Simulation summary

1. PbCdSe2 (R-3m), -1.5% biaxial strain in the (0001) plane: r²SCAN atomic volume 26 Å³ per atom
2. Li₆CS (P-6m2, no. 187), +1.5% (0001) biaxial strain: MACE-MPA-0 (machine-learned potential) atomic volume 12 Å³ per atom
3. ruthenium(IV) oxide (Pa-3, no. 205): MACE-MPA-0 (machine-learned potential) atomic volume 10 Å³ per atom [experiment: RuO2 (P42/mnm): volume 10.45 Å³/atom (diffraction)]
4. ZB indium(III) arsenide, +1.2% (111) biaxial strain: GGA-PBEsol length of lattice vector a 6.125 angstrom, ρ 5.487 g/cm^3, average nearest-neighbour interatomic distance 2.641 angstrom, smallest first-neighbour distance of indium 2.641 angstrom, longest In–neighbour distance in the first coordination sphere 2.656 angstrom, perpendicular strain ε⊥ along the (111) normal -0.768 % [experiment: InAs (F-43m): a = 6.06 Å (unstrained); unstrained InAs (F-43m): density 5.66 g/cm³ (300 K)]